Computed values

[optPBE-vdW] LiBeP in P6₃/mmc: cell volume per atom = 14 A^3/atom [measured: LiBeP (P4/nmm): volume 13.15 Å³/atom (diffraction)]
[PBEsol] Fe₃As₂O₈ in P1̄, -1% isotropic strain within the (001) plane: cell volume per atom = 12 A^3/atom
[PET-OMat-S (machine-learned potential)] B₂PAs in P3m1, -2.4% isotropic strain within the (0001) plane: cell volume per atom = 12 A^3/atom
[r2SCAN] PdCuIn2Bi4 in P3m1: cell volume per atom = 27 A^3/atom
[SevenNet-0 (machine-learned potential)] ordered Hf₀.₄Ti₀.₆N in I4/mmm: cell volume per atom = 11 A^3/atom
[PBEsol] La₂Pt₄InSi₃ in P4̄m2: cell volume per atom = 19 A^3/atom
[PET-OMat-S (machine-learned potential)] Mn3FePd4 in P2/m, +1% biaxial strain in the (001) plane: cell volume per atom = 15 A^3/atom
[MS0] Hf₇Mo in P4/mmm: cell volume per atom = 21 A^3/atom